Simulation summary

When BaGeSi in Pnma, #62 (temperature: 300) is calculated with DFT-r2SCAN, the lattice thermal conductivity along c at 300 K by the Boltzmann equation in r2SCAN is 1.12 W/(m K). When Cd$_3$Hg$_3$CsGeAs$_3$Se$_{12}$ in R3, #146 (temperature: 300) is calculated with r²SCAN+rVV10, the lattice thermal conductivity along c at 300 K by the Boltzmann equation in r2SCAN is 0.55 W/(m K). We ran DFT-r2SCAN on CaB$_2$C$_2$ in I4/mcm, #140 (temperature: 300) and found that its lattice thermal conductivity along c at 300 K by the Boltzmann equation in r2SCAN is 15.68 W/(m K) and its rise in the lattice thermal conductivity in r2SCAN at 300 K with one isotope of each element is 11.4 %. We ran DFT-r2SCAN on zinc tin phosphide in Pna2$_1$, #33 (temperature: 300) and found that its lattice thermal conductivity along c at 300 K by the Boltzmann equation in r2SCAN is 35.93 W/(m K) and its rise in the lattice thermal conductivity in r2SCAN at 300 K with one isotope of each element is 12.3 %. When ZnSnP2 (I-42d) is measured, the thermal conductivity is 4.2 W/(m K) (polycrystal, 300 K, flash thermal diffusivity). We ran DFT-r2SCAN on aluminum arsenate in I4$_1$md, #109 (temperature: 300, grain: 20) and found that its lattice thermal conductivity along c at 300 K by the Boltzmann equation in r2SCAN is 31.32 W/(m K). We ran DFT-r2SCAN on sphalerite (zinc sulfide) (temperature: 300, grain: 20) and found that its lattice thermal conductivity along c at 300 K by the Boltzmann equation in r2SCAN is 36.10 W/(m K). Experimentally, it has a thermal conductivity of 27 W/(m K) (300 K). When KIn$_{2}$PTe$_{2}$ in P$\bar{4}$m2, no. 115 (temperature: 300) is calculated with r²SCAN+rVV10, the lattice thermal conductivity along c at 300 K by the Boltzmann equation in r2SCAN is 1.08 W/(m K). We ran DFT-r2SCAN on VO(AsO4) in C2 (temperature: 300) and found that its lattice thermal conductivity along c at 300 K by the Boltzmann equation in r2SCAN is 6.87 W/(m K). When Sn$_3$TeSe$_2$ in Pnma, #62 (temperature: 300) is calculated with r²SCAN+rVV10, the lattice thermal conductivity along c at 300 K by the Boltzmann equation in r2SCAN is 0.93 W/(m K). When BiTlO$_3$ in R3c, #161 (temperature: 300) is calculated with DFT-r2SCAN, the lattice thermal conductivity along c at 300 K by the Boltzmann equation in r2SCAN is 2.68 W/(m K). We ran r²SCAN+rVV10 on CdPbSiS$_4$ in Fdd2, #43 (temperature: 300) and found that its lattice thermal conductivity along c at 300 K by the Boltzmann equation in r2SCAN is 0.51 W/(m K). When ordered Sn$_{0.5}$Ge$_{0.5}$O$_2$ in Cmmm, #65 (temperature: 300, grain: 20) is calculated with DFT-r2SCAN, the lattice thermal conductivity along c at 300 K by the Boltzmann equation in r2SCAN is 38.97 W/(m K).